Na3LiH8N4 (C2, no. 5) was studied in DFT (PBEsol), where its volume equals 10.6 Å³/atom.

the MgHg2 (001) surface (C2/m, no. 12) (slab thickness = 13.5 Å) was studied in DFT (r2SCAN), where its N(E) within ~0.2 eV of EF equals 0.338 states/eV per atom.

the CrMnAlSb (001) surface (P2_1, no. 4) (slab thickness = 5.0 Å) was studied in r²SCAN+rVV10, where its net magnetization equals 1.90 Bohr magnetons per atom.

Within DFT (r2SCAN), ZrPtSi2 (Pmc2_1, no. 26) is found to have a N(E) within ~0.2 eV of EF of 0.458 states/eV per atom.

Within DFT (LDA), a neutral W vacancy defect in WAl5 (P6_322, no. 182) (48 atoms per supercell) is found to have a N(E) within ~0.4 eV of EF of 0.234 states/eV per atom.

A slab cut parallel to the (010) plane of ZrTiSi2 (film thickness ~14 Å, plane indexed on the ordered lattice) was studied in DFT (r2SCAN), where its N(E) within ~0.2 eV of EF equals 0.493 states/eV per atom.

Within DFT (PBEsol), Ca2AuAs (Immm, no. 71) (at a (110) biaxial strain of -3%, indices referred to the ordered structure's axes) is found to have a calculated HOMO-LUMO gap of 0.041 eV.

As measured, Au (Fm-3m) has a mean surface energy of 1.41 J/m² (at melting point, in vacuum, zero creep). Within DFT (PBEsol), the (110) surface of Au (Fm-3m) (13.0 Å film) is found to have an E_surf of 1.24 J m⁻².

Ag3Cu3Sn2 (Pmm2) was studied in revPBE (remark: doubtful: it includes the strain energy of another functional's geometry), where its ΔEf equals 0.06 eV/atom.

Within DFT (PBE), the monoclinic Li2ZrO3 (010) surface (C2/c, no. 15) (slab thickness = 9.1 Å) is found to have a mean nearest-neighbour (NN) spacing of 1.939 Å, a film thickness (nucleus to nucleus) of 7.980 Å and a minimum distance between any two atoms of 1.910 Å.

the YbMg2Sb2 (0001) surface (P-3m1, no. 164) (slab thickness = 14.8 Å) was studied in DFT (PBEsol) (remark: 4f levels left out), where its calculated lowest direct bandgap equals 1.594 eV.

In the lab, PdTe2 (P-3m1) shows a volume of 23.90 Å³/atom (113 K, diffraction). PdTe2 (Pa-3) was studied in PET-OMAD-S (machine-learned potential), where its volume equals 23.8 Å³/atom.